1. tetragonal hafnium niobium telluride Hf2NbTe2 (I4/mmm), freestanding sheet, 3 layers: r2SCAN+D3(BJ) (remark: doubtful) electronic density of states near the Fermi level (within about 0.2 eV) 0.498 states/eV per atom
2. Rb (I4/mmm), (001) surface, 21.3 Å film: r2SCAN+SOC surface energy γ 0.1 J/m²
3. PdIn2 (Fm-3m), (111) surface, 11.0 Å film: r2SCAN+D3(BJ) surface energy γ 1.1 J/m²
4. 3R-WS2, freestanding sheet, 1 layer: LDA valence band maximum below the vacuum level 5.9 eV [experimental value: WS2 (R3m): ionisation energy 5.74 eV (film, 1 layer)]
5. NbPt6Ni2 intermetallic, (100)-oriented film, about 11 Å thick (on the ordered crystal's own axes), with Pd for the outermost Pt: optB88-vdW electronic density of states near the Fermi level (within about 0.2 eV) 0.951 states/eV per atom
6. Cu2TeBr6 (R-3): PET-MAD-S 1.6+D3(BJ) (machine-learned potential) minimum optical phonon frequency ω_min at the Γ point (imaginary modes negative) 43.05 1/cm
7. orthorhombic TiGeO4 (Pmc21), neutral Va_Ti center, 24-atom cell: r2SCAN+rVV10 M_tot per cell 2 μ_B, largest atomic spin magnetic moment 0.670 μ_B
8. monoclinic Cd3Zn3S2Se4 (Pm), Cl_S center (next to 2 Cd and 2 Zn), 1 in 4: r2SCAN+rVV10 energy of substitution 1.2 eV